At the DFT (r2SCAN) level, the calcium scandium niobium oxide Ca2ScNbO6 (space group #146) shows a volume of 12 Å3/atom.
According to DFT (r2SCAN), Re6RuOs (space group P-3m1) has a volume of 14 Å3/atom.
According to DFT (r2SCAN), the barium tantalum oxide BaTa2O6 (space group #123) has a volume of 14 Å3/atom.
At the hybrid DFT (HSE06) level, BaY4Ge3Si2O17 (space group #11) shows a volume of 14 Å3/atom.
According to DFT (r2SCAN), CuAl2Si2As5 (space group C2) has a volume of 21 Å3/atom.
At the DFT (r2SCAN) level, the lithium germanide LiGe (space group #141) shows a volume of 16 Å3/atom. Measurements on LiGe (I41/a) find a volume of 17.23 Å³/atom (293 K, diffraction).
According to r2SCAN+rVV10, Bi2CuSbSe5 (space group #62) has a volume of 28 Å3/atom.
According to r2SCAN+rVV10, the cesium silver tin telluride CsAgSnTe3 (space group #15) has a volume of 39 Å3/atom.